Simulation summary

crystal, symmetry, case, measured, theory, remark, result
Al3As2Sb, Pmn21, -, -, DFT-PBEsol, -, aggregate compressional wave velocity VP 5.333 km s⁻¹; shear sound speed (polycrystalline) 3.000 km s⁻¹; elastic-constant Debye temperature TD 340.7 K
NbTa2Hf3C6, No. 156, "vanadium atom occupying a Ta lattice site (site 1 of 2), substituted fraction x = 1/6", -, OFR2, doubtful: it includes the strain energy of another functional's geometry, substitutional energy 0.72 eV
disilver sulfide, No. 19, "(001) slab, 10.6 Å slab", bulk Ag2S (P21/c): band gap 1.1 eV, DFT-HSE06, -, theoretical Eg^dir 0.933 eV
BaSrLa2V2O8, Amm2, -, -, DFT-r2SCAN, -, magnetic moment per atom 0.29 μB per atom
molybdenum monoboride, No. 141, "(100) slab, 4.7 Å slab", "bulk MoB (α, I41/amd): band gap 0 eV (metallic, no gap)", DFT-HSE06, -, theoretical bandgap energy 0.00 eV
NiCo5Mn6, No. 71, "neutral Mn-site vacancy (V_Mn) (next to 6 Co and 2 Ni), supercell of 24 atoms", -, DFT-HSE06, -, largest atomic spin magnetic moment 3.720 Bohr magnetons
TiFePt2, -, "(100) film, about 8 Å thick ({110} on the underlying tetragonal axes)", -, PBEsol+DMFT, -, theoretical bandgap energy 0.00 eV
SrNi2P2, I4/mmm, "(100) surface, 7.8 Å film", -, DFT-PBEsol, -, surface energy γ 1.03 J m-2
Pt4SSe5Te2, No. 6, -, -, rev-vdW-DF2, doubtful, N(E) within ~0.4 eV of EF 0.315 states/eV per atom
karrooite (magnesium dititanate), -, "Ge atom occupying a Mg lattice site (Ge_Mg), substituted fraction x = 1/6", undoped MgTi2O5 (Cmcm): band gap 3.6 eV (298 K), DFT-PBEsol, -, theoretical width of the largest electronic gap close to EF 2.148 eV; theoretical E_LUMO − E_HOMO 0.635 eV
pyrochlore neodymium tin oxide, -, -, "band gap 3.5 eV (pyrochlore), ordered moment 1.708 μB (pyrochlore, powder, for Nd, 0.06 K, quoted from earlier experiment)", CAM-B3LYP, -, theoretical width of the largest electronic gap close to EF 7.643 eV; theoretical E_LUMO − E_HOMO 7.643 eV; largest atomic spin magnetic moment 2.881 Bohr magnetons
Nb3ZrCN3, No. 156, -, -, r²SCAN+SOC, -, N(E) within ~0.2 eV of EF 0.414 states/eV per atom
Mn2CoO6, P-31m, "sheet, 1 layer", -, rVV10, -, N(E) within ~0.2 eV of EF 0.599 states/eV per atom; spin polarization P close to the Fermi level 2.79 %; largest atomic spin magnetic moment 2.554 Bohr magnetons
Nb6Mo5Pt, Immm, "(001) surface, 20.3 Å film", -, DFT-HSE06, doubtful: it includes the strain energy of another functional's geometry, surface energy γ 3.23 J m-2
Sc5Ti3N8, R-3m, "In substituting for Sc (site 1 of 3), 20% In", -, DFT-r2SCAN, -, N(E) within ~0.4 eV of EF 0.266 states/eV per atom
Zn6Te5Se, I222, -, -, DFT-r2SCAN, -, average distance d_avg from Se to the 4 nearest atoms 2.540 Å
ordered Ba0.5Ca0.5As, No. 187, "Ge atom occupying an As lattice site (Ge_As), substituted fraction x = 1/16", -, SCAN0, -, net magnetic moment of the simulation cell (spin only) 1 Bohr magnetons; largest atomic spin magnetic moment 0.241 Bohr magnetons
Sr3SSe2, Immm, "(010) surface, 6.1 Å film", -, DFT-HSE06, -, theoretical Eg^dir 3.483 eV
Ga2In2Se3Te, No. 6, "2D slab, 1L", -, r²SCAN+D3(BJ)-ATM, doubtful, electron affinity (EA) 4.33 eV
AlIn4Mg3Ba2, No. 21, "Sn atom occupying a Mg lattice site (Sn_Mg) (4-fold site), substituted fraction x = 1/9", -, DFT (LDA), doubtful: it includes the strain energy of another functional's geometry, substitutional energy -0.27 eV
ordered LaGa0.8Al0.2, No. 123, "neutral Ga-site vacancy (V_Ga) (site 1 of 2), supercell of 40 atoms", -, DFT-r2SCAN, -, N(E) within ~0.4 eV of EF 0.644 states/eV per atom
Ba3Sc2NbO9, P-3m1, -, -, DFT-HSE06, -, N(E) within ~0.4 eV of EF 0.429 states/eV per atom
Ca3Mg4La, P4/mmm, -, -, DFT-r2SCAN, -, volume per atom 31.5 Å³/atom
BiSc4TeS2, No. 47, -, -, PET-OMat-S (machine-learned potential), -, volume per atom 22.5 Å³/atom